DFT results

wurtzite-stannite Cu$_{2}$CdSiS$_{4}$ by AMSET without the carriers' screening of phonons (r²SCAN's bands fitted to HSE06's, with spin-orbit coupling) -> fraction of hole scattering due to polar phonons in the pure crystal at 600 K 96 %, thermoelectric power factor (PF) anisotropy ratio, best/worst axis, with hole doping optimized for the best axis (AMSET, T = 600 K) 2.8, (S²σ)_max for hole doping along the highest-PF axis (AMSET, T = 600 K) 16.2 μW/(cm K²), p-type conductivity at p = 10¹⁹ cm⁻³ and 600 K (AMSET) 9 S/cm, μ$_{p}$ from AMSET at 600 K and 10¹⁹ holes/cm³ 6 cm²/(V s)
Cu2MgSnSe4 [I-42m] by HSE06 -> calculated min. direct gap 1.04 eV, calculated electronic band gap E$_{g}$ with SOC included 0.97 eV, ρ 5.01 g/cm³, E$_{hull}$ (compound itself excluded from the hull) -4 meV atom⁻¹; vs measured: density = 5.188 g/cm³ (tetragonal, directly measured density)
tetragonal MgRuSn$_{4}$ [I4/mcm] by PBEsol -> volume 21 Å³/atom; vs measured: volume = 21.21 Å³/atom (diffraction)
triclinic TaSb$_{3}$O$_{7}$ [P1] by r²SCAN+rVV10 -> highest AO figure of merit for longitudinal acoustic waves 51.10 10⁻¹⁵ s³/kg, maximum n⁷p²/(ρv) for Brillouin scattering 1161.5 10⁻⁹ m² s/kg, dn_avg/dP 25.74 10⁻³ per GPa, maximum stress-optic coefficient 19.08 per TPa